Calculated properties

When Cr<sub>2</sub>Se<sub>2</sub>S (No. 12) is calculated with r²SCAN, the DOS effective mass of electrons m<sub>de</sub> is 2.79 m0, the minimum directional electron effective mass is 0.21 m0, the m*<sub>e</sub> along the heaviest axis is 21.04 m0, the vertical energy gap from the conduction band edge to the next band up is 0.48 eV, the hole DOS mass is 0.80 m0 and the hole effective mass in the lightest direction is 0.30 m0.
We ran r2SCAN+rVV10 on MnI2 (P-3m1) and found that its DOS effective mass of electrons m<sub>de</sub> is 4.58 m0, its minimum directional electron effective mass is 1.73 m0, its m*<sub>e</sub> along the heaviest axis is 18.87 m0, its vertical energy gap from the conduction band edge to the next band up is 0.04 eV, its hole DOS mass is 5.15 m0 and its hole effective mass in the lightest direction is 1.61 m0.
When BaGa<sub>2</sub>Ge<sub>2</sub>O<sub>8</sub> (No. 15) is calculated with r²SCAN, the DOS effective mass of electrons m<sub>de</sub> is 0.41 m0, the minimum directional electron effective mass is 0.42 m0, the m*<sub>e</sub> along the heaviest axis is 0.43 m0, the vertical energy gap from the conduction band edge to the next band up is 1.71 eV, the hole DOS mass is 17.98 m0 and the hole effective mass in the lightest direction is 14.38 m0.
When NeP<sub>2</sub> (No. 194) is calculated with r2SCAN+D4, the DOS effective mass of electrons m<sub>de</sub> is 3.94 m0, the minimum energy separation to the next conduction band for states near the CBM is 0.00 eV, the minimum directional electron effective mass is 0.24 m0, the m*<sub>e</sub> along the heaviest axis is 22.77 m0, the vertical energy gap from the conduction band edge to the next band up is 0.04 eV and the hole DOS mass is 8.90 m0.
When copper chromium diselenide (No. 160) is calculated with r²SCAN, the DOS effective mass of electrons m<sub>de</sub> is 7.60 m0, the minimum directional electron effective mass is 1.66 m0, the vertical energy gap from the conduction band edge to the next band up is 0.57 eV, the hole DOS mass is 1.23 m0, the hole effective mass in the lightest direction is 0.75 m0 and the maximum eigenvalue of the hole effective-mass tensor is 0.95 m0.
We ran r2SCAN+D4 on silver(I) iodide (No. 194) and found that its DOS effective mass of electrons m<sub>de</sub> is 0.17 m0, its minimum energy separation to the next conduction band for states near the CBM is 2.04 eV, its minimum directional electron effective mass is 0.12 m0, its m*<sub>e</sub> along the heaviest axis is 0.38 m0, its vertical energy gap from the conduction band edge to the next band up is 2.20 eV and its hole DOS mass is 4.46 m0. When AgI (phase not stated) is measured, the electron mass is 0.53 m_e (weighted average over directions).
When Ge<sub>2</sub>HI (No. 156) is calculated with r2SCAN+rVV10, the DOS effective mass of electrons m<sub>de</sub> is 0.11 m0, the minimum directional electron effective mass is 0.04 m0, the m*<sub>e</sub> along the heaviest axis is 1.39 m0, the vertical energy gap from the conduction band edge to the next band up is 2.27 eV, the hole DOS mass is 1.38 m0 and the hole effective mass in the lightest direction is 0.57 m0.
When SrAgP (No. 194) is calculated with r²SCAN, the DOS effective mass of electrons m<sub>de</sub> is 0.91 m0, the minimum directional electron effective mass is 0.39 m0, the m*<sub>e</sub> along the heaviest axis is 1.63 m0, the vertical energy gap from the conduction band edge to the next band up is 0.58 eV, the hole DOS mass is 0.40 m0 and the hole effective mass in the lightest direction is 0.14 m0.
When ZnGeSbP (No. 9) is calculated with r2SCAN+rVV10, the DOS effective mass of electrons m<sub>de</sub> is 0.51 m0, the minimum directional electron effective mass is 0.16 m0, the m*<sub>e</sub> along the heaviest axis is 0.28 m0, the vertical energy gap from the conduction band edge to the next band up is 0.05 eV, the hole DOS mass is 0.32 m0 and the hole effective mass in the lightest direction is 0.18 m0.
We ran r²SCAN on tetragonal silver mercury iodide and found that its DOS effective mass of electrons m<sub>de</sub> is 0.29 m0, its minimum directional electron effective mass is 0.30 m0, its m*<sub>e</sub> along the heaviest axis is 0.32 m0, its vertical energy gap from the conduction band edge to the next band up is 2.31 eV, its hole DOS mass is 2.10 m0 and its hole effective mass in the lightest direction is 0.99 m0.
When Na<sub>2</sub>HgO<sub>2</sub> (No. 139) is calculated with r2SCAN+rVV10, the DOS effective mass of electrons m<sub>de</sub> is 2.84 m0, the minimum directional electron effective mass is 0.46 m0, the m*<sub>e</sub> along the heaviest axis is 13.56 m0, the vertical energy gap from the conduction band edge to the next band up is 2.53 eV, the hole DOS mass is 8.01 m0 and the hole effective mass in the lightest direction is 2.72 m0.
When Bi<sub>2</sub>Sn<sub>2</sub>Te<sub>5</sub> (No. 164) is calculated with r2SCAN+rVV10, the DOS effective mass of electrons m<sub>de</sub> is 0.49 m0, the minimum directional electron effective mass is 0.16 m0, the m*<sub>e</sub> along the heaviest axis is 0.65 m0, the vertical energy gap from the conduction band edge to the next band up is 0.19 eV, the hole DOS mass is 0.35 m0 and the hole effective mass in the lightest direction is 0.24 m0.
When cesium calcium iodide (No. 140) is calculated with r2SCAN+rVV10, the DOS effective mass of electrons m<sub>de</sub> is 1.90 m0, the minimum directional electron effective mass is 0.60 m0, the m*<sub>e</sub> along the heaviest axis is 1.07 m0, the vertical energy gap from the conduction band edge to the next band up is 0.00 eV, the hole DOS mass is 5.77 m0 and the hole effective mass in the lightest direction is 1.05 m0.
We ran r²SCAN on wurtsalt ZnZrN<sub>2</sub> and found that its DOS effective mass of electrons m<sub>de</sub> is 9.04 m0, its minimum directional electron effective mass is 0.97 m0, its m*<sub>e</sub> along the heaviest axis is 12.34 m0, its vertical energy gap from the conduction band edge to the next band up is 2.24 eV, its hole DOS mass is 1.22 m0 and its hole effective mass in the lightest direction is 0.46 m0.
We ran r2SCAN+rVV10 on boron monosulfide (No. 84) and found that its DOS effective mass of electrons m<sub>de</sub> is 0.87 m0, its minimum directional electron effective mass is 0.50 m0, its m*<sub>e</sub> along the heaviest axis is 0.58 m0, its vertical energy gap from the conduction band edge to the next band up is 0.48 eV, its hole DOS mass is 0.58 m0 and its hole effective mass in the lightest direction is 0.47 m0. As measured, BS (R-3m) has a hole mass of 0.93 m_e (in the basal plane, 295 K, micro-ARPES).
When CoTeCl (No. 12) is calculated with r2SCAN+rVV10, the DOS effective mass of electrons m<sub>de</sub> is 2.69 m0, the minimum directional electron effective mass is 0.56 m0, the m*<sub>e</sub> along the heaviest axis is 1.98 m0, the vertical energy gap from the conduction band edge to the next band up is 0.41 eV, the hole DOS mass is 10.22 m0 and the hole effective mass in the lightest direction is 2.29 m0.